Computed values

Task: estimate the DFT (PBE) result for MnO (R-3m).
Answer: volume per atom 10.9 Å³ per atom
Measurements on MnO (Fm-3m) find a volume of 10.97 Å³/atom (diffraction).

Q: What does EAM (force field) give for PtPd$_2$ (Fmmm, #69)?
A: The volume per atom is 14.7 Å³ per atom.

Task: estimate the DFT (r2SCAN) result for NaTaSO2 (P4/mmm) (-2% biaxial strain in the (110) plane).
Answer: volume per atom 14.9 Å³ per atom

Q: What does PET-MAD-S 1.6 (machine-learned potential) give for Hf$_4$ZrN$_5$ (I4/mmm, #139) (ε$_{biax}$ = -1% in the (001) plane)?
A: The volume per atom is 11.5 Å³ per atom.

Q: What does WC give for Cs$_2$HgF$_4$ (I4/mmm, #139) (ε$_{biax}$ = +3% in the (001) plane)?
A: The volume per atom is 23.1 Å³ per atom.

Q: What does PET-OMAD-S (machine-learned potential) give for α-GaPO4 (P3121)?
A: The volume per atom is 13.0 Å³ per atom.
In experiments on it, the volume is 12.60 Å³/atom (173 K, diffraction).

Q: What does GFN1-xTB (tight binding) give for SnSi$_4$Ge$_5$ (Cm, #8) (under uniaxial strain of +1.6% in the [001] direction)?
A: The volume per atom is 24.1 Å³ per atom.

Task: estimate the PET-OMat-S (machine-learned potential) result for La$_7$Rh$_3$ (P6$_3$mc, #186).
Answer: volume per atom 29.7 Å³ per atom

Task: estimate the GFN1-xTB (tight binding) result for Ti$_5$WC$_3$ (Cm, #8).
Answer: volume per atom 12.3 Å³ per atom

Q: What does GFN1-xTB (tight binding) give for In$_3$Al$_2$P$_5$ (I$\bar{4}$m2, #119) (ε$_{biax}$ = -2% in the (001) plane)?
A: The volume per atom is 24.0 Å³ per atom.

Task: estimate the DFT (LDA) result for GaGeSbTe$_4$ (I$\bar{4}$m2, #119).
Answer: volume per atom 27.9 Å³ per atom

Task: estimate the AM05 result for TaSiC$_2$ (P3m1, #156) (ε$_{biax}$ = +0.5% in the (0001) plane).
Answer: volume per atom 12.2 Å³ per atom

Q: What does DFT (PBEsol) give for rammelsbergite (NiAs$_2$) (ε$_{biax}$ = -1.6% in the (001) plane)?
A: The volume per atom is 15.7 Å³ per atom.
In experiments on unstrained NiAs2 (Pnnm), the volume is 16.29 Å³/atom (diffraction).

Task: estimate the DFT (PBEsol) result for Ge$_5$Si$_3$ (P3m1, #156) (at 2 GPa).
Answer: volume per atom 21.5 Å³ per atom

Task: estimate the DFT (PBE) result for NiCuAl (Cm, #8).
Answer: volume per atom 12.4 Å³ per atom

Q: What does DFT (LDA) give for SrCa6Cd (P4/mmm)?
A: The volume per atom is 34.3 Å³ per atom.

Task: estimate the DFT (LDA) result for Hg2Zn3SeTe4 (Imm2).
Answer: volume per atom 28.5 Å³ per atom

Task: estimate the GFN1-xTB (tight binding) result for β-Si$_3$N$_4$ (ε$_{biax}$ = -1% in the (10$\bar{1}$0) plane).
Answer: volume per atom 11.2 Å³ per atom
When unstrained Si3N4 (P63/m) is measured, the volume is 10.42 Å³/atom (diffraction).

Task: estimate the DFT (PBEsol) result for SnHfZrPb3O9 (Pm, #6) (uniaxial strain ∥ [100]: -0.5%).
Answer: volume per atom 14.1 Å³ per atom

Q: What does DFT (r2SCAN) give for Ta$_2$NbWMo$_2$ (Cmm2, #35) (ε$_{biax}$ = -0.5% in the (100) plane)?
A: The volume per atom is 16.6 Å³ per atom.

Q: What does MACE-MPA-0 (machine-learned potential) give for Ru$_3$PtTiSi$_5$ (P4mm, #99)?
A: The volume per atom is 13.2 Å³ per atom.

Task: estimate the rigid-ion Morse (force field) result for alpha-quartz SiO$_2$.
Answer: volume per atom 12.7 Å³ per atom
In experiments on it, the volume is 12.62 Å³/atom (diffraction).

Task: estimate the vdW-DF-C09 result for AuCuO$_4$ (Amm2, #38) (at 2 GPa).
Answer: volume per atom 10.3 Å³ per atom

Task: estimate the PBE+D3(BJ) result for WMoS$_2$Se$_2$ (P3m1, #156).
Answer: volume per atom 18.5 Å³ per atom